TiAuCu2 (P4/mmm, no. 123) by DFT (PBEsol) -> magnetic moment 0.1 μB per atom
MnPd3Ge2 (Pnma, no. 62) by DFT (PBE) -> magnetic moment 0.0 μB per atom
FeAlO2Cl2, freestanding sheet by DFT (PBE) (remark: not the ground state) -> magnetic moment 0.8 μB per atom
RhCo3 (Pmm2), +3% uniaxial strain along [001] by DFT (PBE) -> magnetic moment 1.4 μB per atom
Cu3Au-type MnPt3, at a pressure of 12 GPa by DFT (PBEsol) -> magnetic moment 1.0 μB per atom; vs experimental value: MnPt3 (Pm-3m) at ambient pressure: saturation moment per atom = 1.01 μB
SrMn2Sn2 (Cmcm, no. 63) by DFT (PBE) -> magnetic moment 0.0 μB per atom
MnS (Fm-3m, no. 225) by DFT (PBEsol) (remark: not the ground state) -> magnetic moment 2.1 μB per atom
RbAgCoO2 (Cccm, no. 66) by r2SCAN meta-GGA -> magnetic moment 0.0 μB per atom
CoZnO2 (P-4m2, no. 115) by DFT (PBE) -> magnetic moment 0.0 μB per atom
NbFe6Ge6 (P6/mmm, no. 191) by TPSS -> magnetic moment 1.0 μB per atom
MgMnSe2 (P-3m1, no. 164) by SCAN (remark: not the ground state) -> magnetic moment 1.2 μB per atom
FeZn2F6 (P42/mnm, no. 136) by PBE+U -> magnetic moment 0.4 μB per atom